| formula | space group | case | method | remark | result | measured |
|---|---|---|---|---|---|---|
| ordered LiTa₀.₅Nb₀.₅O₃ | R-3 | at 7.5 GPa | DFT-PBE | - | volume per atom 10.4 A^3/atom | - |
| D023 MnPd₃ | - | spins ferromagnetic | DFT-PBE | - | maximum site-projected spin moment 3.964 μB | MnPd3 (long-period Cu3Au-type superlattice, I4/mmm): ordered moment = 4.1 μB (powder, for Mn, neutron diffraction) |
| ordered Cd₀.₅Zn₀.₅WO₄ | P2 | - | CHGNet 0.3.0 (machine-learned potential) | - | Hill-averaged shear modulus G_H 26.13 GPa; E_VRH 72.65 GPa; Hill-averaged Poisson ratio 0.390; longitudinal sound velocity v_l (polycrystalline) 4.399 km s⁻¹; transverse wave speed c_T in a polycrystalline solid 1.868 km s⁻¹; Debye temperature derived from elastic moduli 271.3 K | - |
| CuAu₂TeS₃I | Cm | - | WC | - | average electron effective mass 0.55 mₑ | - |
| Zr₂Si₃C₃Sn₂ | R3m | - | TPSS | doubtful: it includes the strain energy of another functional's geometry | ΔH_f 0.13 eV/atom | - |
| GeSiC2 | P-4m2 | -2.25% biaxial strain in the (001) plane, other dimensions held | GLLB-SC | - | average electron effective mass 0.31 mₑ | - |
| HfNbTi₂O₈ | P2 | - | MACE-MPA-0 (machine-learned potential) | - | lowest optical phonon frequency at Γ (imaginary shown as negative) 67.51 cm-1 | - |
| ordered AlP₀.₅As₀.₅ | Pmn2₁ | +1.6% biaxial strain in the (001) plane | DFT-PBEsol | - | static relative permittivity 11.3 | - |
| ordered Hf₀.₅Zr₀.₂₅Ti₀.₂₅O₂ | P-4m2 | +2.4% biaxial strain in the (001) plane | DFT (LDA) | without LO-TO splitting | maximum zone-center phonon frequency (no LO-TO splitting) 671 cm-1 | - |
| BaTi3O6 | P4/mmm | - | DFT-PBEsol | - | total magnetic moment per atom 0.17 μB/atom | - |
| Ga₅AlP₆ | P3m1 | - | HSE06@PBE | - | calculated VBM–CBM gap 2.14 eV | - |
| NaFe2O3 | P-3m1 | +1.5% uniaxial strain along [1-100] | DFT-PBE | not the ground state | total magnetic moment per atom 1.50 μB/atom | - |
| MnFePd₃Ni₃ | Pmmm | +2.4% uniaxial strain along [010], other dimensions held | DFT-PBEsol | - | mean density of states in a window of roughly ±0.2 eV centred on E_F 0.689 states/eV per atom; degree of spin polarisation around E_F -41.36 %; maximum site-projected spin moment 3.698 μB; E(ε) − E(0) 5.983 meV/atom; uniaxial stress (+ tensile, − compressive) 6.281 GPa | - |
| GdRu₄Ga₈ | I4/mmm | -1.5% biaxial strain in the (001) plane | DFT-PBEsol | - | a-axis length 8.416 Å; lattice constant c 5.609 Å; theoretical density 9.358 g/cm3; average nearest-neighbour interatomic distance 2.596 Å; d_min(Ru–first shell) 2.537 Å; longest center-to-vertex distance in the Ru coordination polyhedron 2.804 Å | - |
| Fe2Co3Au3 | Pmmm | at 16 GPa | DFT-PBE | - | a-axis length 3.704 Å; cell length b 3.731 Å; lattice constant c 7.449 Å; theoretical density 14.19 g/cm3; average nearest-neighbour interatomic distance 2.566 Å; d_min(Fe–first shell) 2.535 Å | - |
| Pb4CCl4 | I4/mmm | on the lattice of Cd4CCl4 | DFT-r2SCAN | - | average nearest-neighbour interatomic distance 2.603 Å; first-shell ⟨d⟩ at the Pb site 2.405 Å | - |
| CdAs | Fm-3m | - | PET-OMAD-S (machine-learned potential) | - | volume per atom 21.6 A^3/atom | - |
| scandium tantalate (ScTaO₄) | Cmc2₁ | - | DFT-PBEsol | - | longest center-to-vertex distance in the O coordination polyhedron 2.196 Å | - |
| ordered Co₂Si₀.₂₅Ge₀.₇₅ | P-6m2 | - | DFT-PBE | - | volume per atom 11.4 A^3/atom | - |
| BaCu2O2 | I41/amd | -4.5% biaxial strain in the (100) plane | PW91 | - | calculated lowest direct band-gap energy E_dir 1.086 eV | - |
| ordered Sn₀.₅Ge₀.₂₅Si₀.₂₅ | P-4m2 | at 3 GPa | DFT (LDA) | - | lowest optical phonon frequency at Γ (imaginary shown as negative) 56.00 cm-1 | - |
| orthorhombic tridymite (silica) | C222₁ | -0.8% uniaxial strain along [100] | SevenNet-l3i5+D3(BJ) (machine-learned potential) | - | lowest optical phonon frequency at Γ (imaginary shown as negative) 55.90 cm-1 | - |
| K₂MgH₄ | I4/mmm | +3.6% biaxial strain in the (001) plane | AM05 | - | volume per atom 16.6 A^3/atom | unstrained K2MgH4 (I4/mmm): volume = 15.82 Å³/atom (diffraction) |
| cubic barium titanate | - | +1.5% shear strain between [110] and [001] | GW (G₀W₀@PBE) | - | calculated lowest direct band-gap energy E_dir 3.087 eV | unstrained BaTiO3 (Pm-3m): band gap = 3.41 eV (thermal gap from high-temperature equilibrium conductivity (above 600 C), conductivity minimum vs PO2) |